First-principles data

Task: estimate the PW91 result for SnSi2 (I4/mmm) (at 3 GPa).
Answer: theoretical E_g 0.0 eV

Task: estimate the GFN1-xTB (tight binding) result for WMo3S4Se4 (P3m1, No. 156) ((0001) in-plane biaxial strain of -2.4%) (remark: doubtful: it relaxed to a cell whose proportions differ from the given one's by over 8%).
Answer: volume per atom 18 Å³ per atom

Q: What does DFT (PBE) give for ferroelectric orthorhombic hafnium oxide?
A: The volume per atom is 11 Å³ per atom.
Experiment gives HfO2 (P21/c) a volume of 11.53 Å³/atom (diffraction).

Q: What does SevenNet-0 (machine-learned potential) give for CoAgCu6 (P4/mmm, No. 123) (remark: without LO-TO splitting)?
A: The top zone-centre optical mode is 224 1/cm.

Task: estimate the DFT (PBEsol) result for YHf2TaO8 (I-4, No. 82) (remark: doubtful).
Answer: reciprocal of the direction-averaged inverse hole effective mass 1.811 m_0

Task: estimate the MACE-MPA-0 (machine-learned potential) result for TiO2 (P3121).
Answer: volume per atom 20 Å³ per atom
As measured, TiO2 (P42/mnm) has a volume of 10.40 Å³/atom (diffraction).

Q: What does DFT (PBE) give for a sheet of InBr?
A: The electron affinity χ is 2.6 eV.

Q: What does DFT (PBEsol) give for KTaO3 (potassium tantalate) (Pm-3m, No. 221) ((001) in-plane biaxial strain of -1%) (remark: without LO-TO splitting)?
A: The top zone-centre optical mode is 564 1/cm.
Measurements on unstrained KTaO3 (Pm-3m) find a highest zone-centre phonon of 543 cm⁻¹ (powder, 300 K, infrared reflectivity).

Task: estimate the DFT (PBEsol) result for Cu2CoNi (I-4m2, No. 119).
Answer: volume per atom 11 Å³ per atom

Task: estimate the r2SCAN meta-GGA result for zinc-blende ZnS (F-43m).
Answer: Voigt–Reuss–Hill shear modulus 36.63 GPa, E_VRH 95.33 GPa, C11 109.4 GPa, C12 65.15 GPa and C44 51.37 GPa
Experiment gives ZnS (F-43m) a shear modulus of 31.5 GPa (sphalerite, 298 K), a Young's modulus of 75 GPa (zincblende), a C11 of 104.62 GPa (β, single crystal), a C12 of 65.3 GPa (cubic, 293 K) and a C44 of 43.6 GPa (sphalerite, single crystal, 298 K).

Task: estimate the DFT (PBE) result for Mo3Ni2P (Fd-3m, No. 227).
Answer: largest single-site spin moment (m_max) 0.000 μB

Q: What does DFT (PBE) give for SnBiSbTe4 (I-4m2, No. 119)?
A: The formation energy per atom is -0.1 eV atom⁻¹.

Q: What does MACE-MPA-0 (machine-learned potential) give for TiBiAl2O6 (R32, No. 155) (remark: without LO-TO splitting)?
A: The top zone-centre optical mode is 748 1/cm.

Task: estimate the DFT (PBEsol) result for Ge3Si3N8 (P-6, No. 174) ((0001) in-plane biaxial strain of -2.25%).
Answer: volume per atom 11 Å³ per atom

Task: estimate the PET-OMat-S (machine-learned potential) result for RhPb (P63/mmc) (remark: without LO-TO splitting).
Answer: top zone-centre optical mode 162 1/cm

Q: What does PBE0@PBE give for Ga2TeSe (P-6m2, No. 187) (ordering with P-6m2 symmetry, 5% of pairs unlike)?
A: The theoretical E_g is 1.5 eV.
In the lab, GaTe0.5Se0.5 (alloy, monoclinic, C2/m) shows a band gap of 1.8 eV (nanostructure, photoluminescence).

Task: estimate the MACE-MPA-0 (machine-learned potential) result for KMn2As2 (I4/mmm, No. 139) (remark: not the ground state).
Answer: bulk elastic modulus 31 GPa

Task: estimate the DFT (PBEsol) result for Rh2O3(II)-type alumina.
Answer: reciprocal of the direction-averaged inverse hole effective mass 1.008 m_0

Task: estimate the DFT (PBEsol) result for Ba2HfRuO6 (P4/mmm, No. 123) (remark: not the ground state; doubtful).
Answer: volume per atom 14 Å³ per atom

Task: estimate the DFT (PBEsol) result for In3PAs2 (P3m1, No. 156) (remark: doubtful).
Answer: Voigt–Reuss–Hill shear modulus 25.30 GPa, E_VRH 66.41 GPa, C11 96.36 GPa, C12 46.46 GPa, C13 33.87 GPa and C33 110.0 GPa

Q: What does r2SCAN meta-GGA give for Ga2NAs (P3m1, No. 156) (external pressure of 2 GPa)?
A: The theoretical E_g is 0.0 eV.

Task: estimate the DFT (PBEsol) result for wurtzite beryllium oxide (P6_3mc, No. 186) ((10-10) in-plane biaxial strain of +0.8%) (remark: without LO-TO splitting).
Answer: top zone-centre optical mode 864 1/cm
Experiment gives unstrained BeO (bromellite, P63mc) a highest zone-centre phonon of 1097 cm⁻¹ (Raman).

Task: estimate the DFT (PBE) result for Pb4AsTe2Br (P1) (P1 order) (remark: doubtful: the gap is so narrow that the bands may be inverted).
Answer: conduction-band effective mass 0.15 m_0

Task: estimate the MACE-MPA-0 (machine-learned potential) result for Ti4GaAl3 (Pmmm, No. 47) ((010) in-plane biaxial strain of +1.5%, no out-of-plane cell relaxation).
Answer: strain energy 6.432 meV per atom and ⟨σ_∥⟩ (tension positive) 4.153 GPa

Task: estimate the DFT (PBE) result for 4H-silicon carbide ((0001) in-plane biaxial strain of +4.5%).
Answer: strain perpendicular to the (0001) plane -0.756 %

Q: What does DFT (PBEsol) give for HfZrO4 (HZO) (I-4m2, No. 119) (remark: without LO-TO splitting)?
A: The top zone-centre optical mode is 629 1/cm.

Q: What does DFT (PBE) give for BaPbAsBr (Pmm2, No. 25)?
A: The formation energy per atom is -0.9 eV atom⁻¹.

Task: estimate the RPBE result for CsTiCl3 (P63/mmc) (-1.5% biaxial strain in the (0001) plane) (remark: doubtful).
Answer: magnetic moment 0.2 μ_B/atom

Task: estimate the PBE+U result for Ba2MnV2O9 (P2_1, No. 4).
Answer: cell parameter a 8.727 angstrom, unit-cell edge length b 5.845 angstrom, c 9.453 angstrom and cell angle beta (conventional cell) 115.6 °

Q: What does PET-MAD-S 1.6 (machine-learned potential) give for InGaN2 (P3m1, No. 156)?
A: The formation energy per atom is -0.3 eV atom⁻¹.

Q: What does GFN1-xTB (tight binding) give for Ge (germanium) (Cmcm, No. 63)?
A: The lowest zone-centre optic mode frequency (negative when imaginary) is 25.00 1/cm.

Task: estimate the DFT (PBE) result for Mg4SeTe3 (P3m1, No. 156) ((0001) in-plane biaxial strain of -0.75%).
Answer: lowest zone-centre optic mode frequency (negative when imaginary) 30.81 1/cm and direction-averaged optical dielectric constant 5.356